First-principles data

Crystal  Symmetry  System  Method  Remark  Result  measured
tetragonal copper zinc tin selenide  I-42m  uniaxially strained by -2.4% along [110], zero transverse strain  PET-OMAD-S (machine-learned potential)  -  softest optical mode frequency at q = 0 (negative if unstable) 55.39 1/cm  -
rhombohedral ordered Ge0.625Si0.375  R3m  -1.2% uniaxial strain parallel to [11-20]  optB86b-vdW  -  calculated smallest valence-to-conduction band gap at the same k-point 0.630 eV  -
monoclinic Mg2ZnPb3Se3Te3  Cm  in the unit cell of Mg2ZnCd3Se3Te3  DFT-HSE06  -  mean nearest-neighbor separation 2.805 Å; average Pb-site bond length (4 nearest neighbors) 3.135 Å  -
orthorhombic Sc2Se2Te  Immm  -  DD-RSH-CAM  doubtful: the k-points may have missed a band edge, or a crossing of bands  calculated electronic band gap 1.70 eV  -
rhombohedral Ga7N3As4  R3  -  DFT-HSE06  -  calculated electronic band gap 1.25 eV  -
trigonal K2PbSe2  P-3m1  -  DFT-PBEsol  -  cell volume per atom 32.1 A^3/atom  -
rhombohedral silver aluminum disulfide  R-3m  -  PET-MAD-S 1.6 (machine-learned potential)  -  cell volume per atom 19.7 A^3/atom  AgAlS2 (P3m1): volume = 18.14 Å³/atom (diffraction)
Ca2MgN6C6O6  R-3  -  optB88-vdW  -  cell volume per atom 10.0 A^3/atom  -
alpha-lithia  -  +1.5% uniaxial strain parallel to [001]  DFT-r2SCAN  -  mass per unit volume 2.050 g/cm3; mean nearest-neighbor separation 1.988 Å; minimum first-shell coordination distance d_min of Li 1.988 Å; maximum distance from Li to its first-shell neighbors 1.988 Å; average strain perpendicular to the loading direction -0.122 %  unstrained Li2O (Fm-3m): density = 2.013 g/cm³ (given as specific gravity)
TaIrGe  F-43m  -2% biaxial strain in the (110) plane  DFT-r2SCAN  -  low-frequency dielectric constant 23.5  -
trigonal Sn3Se4Te2  P3m1  -  rVV10  -  elastic stiffness constant C33 22.32 GPa; elastic stiffness constant C44 7.06 GPa; ν (Hill average) 0.368  -
cubic BaSrAuP  F-43m  -  DFT-PBEsol  -  calculated electronic band gap 0.53 eV  -
orthorhombic KLiO  Cmce  -  DFT (LDA)  -  cell volume per atom 13.6 A^3/atom  -
orthorhombic Ta2TiMo9  Immm  -  DFT-r2SCAN  -  E_f -0.14 eV per atom  -
Li6PO5I  F-43m  -  DFT-PBEsol  -  softest optical mode frequency at q = 0 (negative if unstable) 121.0 1/cm; average electronic part of the relative permittivity 3.169; long-wavelength index of refraction (isotropic average) 1.780; birefringence n∥ − n⊥ relative to the optic axis 0.000  -
orthorhombic ordered Cs0.2Rb0.8I  Immm  -  DFT-PBEsol  -  electron band mass 0.33 m_0  -
tetragonal Ti4RuCu  P4/mmm  -  HSE03  -  softest optical mode frequency at q = 0 (negative if unstable) 107.3 1/cm  -
monoclinic LaScAu2O6  P2/m  -  SevenNet-0 (machine-learned potential)  -  G_Hill 26.82 GPa; isotropic Young's modulus in the Voigt–Reuss–Hill (VRH) scheme 74.04 GPa; ν (Hill average) 0.380; polycrystalline longitudinal sound velocity 4.300 km s⁻¹; polycrystalline transverse sound velocity 1.890 km s⁻¹; Debye characteristic temperature from elastic data 258.2 K  -
tetragonal lead titanium oxide  P4mm  -2.4% uniaxial strain parallel to [100]  DFT-r2SCAN  -  energy difference ΔE with respect to the unstrained lattice 2.315 meV per atom; σ (uniaxial, tension positive) -2.719 GPa  -
Al2B2PAs3  Cm  -  MACE-MPA-0 (machine-learned potential)  -  E_f -0.07 eV per atom  -
rhombohedral Sb4Se3  R-3m  +2% uniaxial strain parallel to [1-100]  optPBE-vdW  -  softest optical mode frequency at q = 0 (negative if unstable) 25.28 1/cm  -
trigonal TiAs2O6H2  P-3  -  GW (G0W0 from PBEsol)  -  calculated smallest valence-to-conduction band gap at the same k-point 5.026 eV  -
trigonal CaCd2P2  P-3m1  -  DFT-PBEsol  without LO-TO splitting  highest-frequency Γ mode without LO–TO splitting 253 1/cm  -
triclinic InPOTeSe2  P1  -  DFT (LDA)  doubtful: it includes the strain energy of another functional's geometry  E_f -0.58 eV per atom  -